Calculated properties

| formula | symmetry | case | observed | functional | result |
|---|---|---|---|---|---|
| CoNiGeSi | Pm | -2.4% uniaxial strain along [100] | - | DFT (PBE) | largest Si–ligand distance in the first coordination shell 2.739 Å; mean lateral strain ε_lat 1.151 % |
| LaGa2 | P6/mmm | -0.5% biaxial strain in the (0001) plane | unstrained LaGa2 (P6/mmm): volume = 23.79 Å³/atom (diffraction) | PET-OMat-S (machine-learned potential) | volume per atom 24.0 Å³ per atom |
| tantalum phosphide | P-6m2 | - | - | DFT (PBEsol) | formation enthalpy -1.01 eV per atom |
| hafnium ditelluride | P-3m1 | - | - | DFT (LDA) | volume per atom 27.5 Å³ per atom |
| HfTiS4 | P2/m | - | - | PBE+D3(BJ) | a 5.635 Å; lattice constant b 3.488 Å; lattice parameter c 6.040 Å; density 4.960 g/cm³; average nearest-neighbor distance 2.449 Å; angle between the a and c axes of the conventional cell 90.06 degrees |
| zinc germanium nitride | R-3m | - | ZnGeN2 (Pna21): volume = 11.40 Å³/atom (diffraction) | PBE+D3(BJ) | volume per atom 9.7 Å³ per atom |
| NbWTiVO8 | Cm | - | - | MACE-MPA-0 (machine-learned potential) | bulk modulus B0 138 GPa |
| paraelectric hexagonal YGaO3 | - | at 3 GPa | - | HSE06@PBE | calculated direct band gap 4.718 eV |